Computed values

[DFT (PBEsol)] PdKRbBr4 (space group #47): lowest zone-centre optic mode frequency (negative when imaginary) = 49.80 cm^-1
[DFT (r2SCAN)] AgZrHf (space group #107): a-axis lattice constant = 3.234 angstrom, c = 11.98 angstrom, crystallographic density Dx = 10.01 g/cm3, avg. NN distance rNN = 2.999 angstrom
[DD-RSH-CAM] AlVO4 (space group F-43m), -2% biaxial strain in the (001) plane: computed smallest direct gap = 8.489 eV
[PET-OMat-S (machine-learned potential)] lithium azide (space group #166) (remark: doubtful: the cell is unstable against strain in DFT): GH = 15.61 GPa, E_VRH = 40.42 GPa, elastic stiffness c11 = 46.02 GPa, elastic stiffness c12 = 13.76 GPa, elastic stiffness c13 = 15.01 GPa, elastic stiffness c33 = 155.0 GPa
[DFT (PBEsol)] Yb4Sb2O (space group #139) (remark: doubtful): average Yb-site bond length (first coordination sphere) = 2.390 angstrom
[DFT (PBEsol)] Zn3SSe2 (space group #44) (remark: without LO-TO splitting): maximum zone-center phonon frequency (no LO-TO splitting) = 308 cm^-1
[DFT (r2SCAN)] Hg4PbSe4Te (space group #119) (remark: doubtful: the gap is so narrow that the bands may be inverted): CBM effective mass = 0.08 m0
[r2SCAN+rVV10] AuSnSb (space group P213) (remark: doubtful): near-Fermi-level density of states (DOS, window half-width ≈ 0.4 eV) = 0.379 states/eV per atom
[r2SCAN+D4] AgSeO3 (space group #11), +3% biaxial strain in the (001) plane: strain-induced change in total energy = 9.184 meV/atom, average in-plane stress (σxx + σyy)/2 (tensile > 0) = 3.792 GPa
[DFT (PBEsol)] Al4Zn3La2Ag (space group #115): electrical resistivity at 300 K = 19 μΩ-cm
[DFT (r2SCAN)] SrZrCo2 (space group P4/mmm): average volume per atom = 20 Å³/atom
[DFT (PBEsol)] Ga3AlAs2Sb2 (space group P3m1): formation energy = -0.2 eV atom⁻¹
[r2SCAN+SOC] Zr6C5 (space group #12): near-Fermi-level density of states (DOS, window half-width ≈ 0.4 eV) = 0.250 states/eV per atom
[DFT (PBEsol)] CuRh3Y2 (space group #166): basal-plane ρλ = 11.28 10⁻¹⁶ Ω m², ρ0 × λ (∥ c) = 12.09 10⁻¹⁶ Ω m², Hill-averaged Poisson ratio = 0.343, longitudinal sound velocity vl (polycrystalline) = 5.004 km s⁻¹, shear sound speed (polycrystalline) = 2.444 km s⁻¹, Debye temperature derived from elastic moduli = 319.0 K
[PET-OMat-S (machine-learned potential)] Cu2MgGeTe4 (space group #121), at 2 GPa: average volume per atom = 28 Å³/atom
[vdW-DF3-opt2] Nb3TiS8 (space group #12): near-Fermi-level density of states (DOS, window half-width ≈ 0.4 eV) = 0.505 states/eV per atom
[DFT (r2SCAN)] AuCaAs (space group #63): a-axis lattice constant = 4.416 angstrom, b lattice parameter = 7.633 angstrom, c = 7.965 angstrom, crystallographic density Dx = 7.719 g/cm3, avg. NN distance rNN = 2.774 angstrom, average distance between Ca and its 12 nearest neighbours = 3.233 angstrom
[HISS] PtSn2Se6 (space group #164): computed smallest direct gap = 1.872 eV
[r2SCAN-L] Ca3S2BrCl (space group #8): CBM effective mass = 0.64 m0
[PBEsol+DMFT] AlIrTiMg (space group #216): maximum long-time d-shell magnetic moment in the paramagnetic phase = 0.000 Bohr magnetons, largest instantaneous d-shell magnetic moment = 1.637 Bohr magnetons
[DFT (PBEsol)] Rb3O4F (space group #139): average volume per atom = 20 Å³/atom
[AM05+SOC] L12 Ni3Cr (space group #221), +2% uniaxial strain along [001]: magnetic moment = 0.5 μB per atom
[DFT (LDA)] carborundum (space group #187), -1% uniaxial strain along [0001]: average volume per atom = 13 Å³/atom [experiment: unstrained SiC (R3m): volume = 10.33 Å³/atom (diffraction)]
[r2SCAN+rVV10] HfIrPtNi (space group Pmmm) (remark: doubtful: the cells may be in different spin or electronic states, so their differences needn't come from the stated change): near-Fermi-level density of states (DOS, window half-width ≈ 0.2 eV) = 0.422 states/eV per atom, ⟨vF⟩ = 3.978 10⁵ m/s